We ran DFT-LDA on K3GdF6 (P21/c) and found that its volume is 17 Å³ per atom. When chalcopyrite AgGaS2 (I-42d) is calculated with r²SCAN+rVV10, the volume is 21 Å³ per atom. Experimentally, it has a volume of 21.15 Å³/atom (diffraction).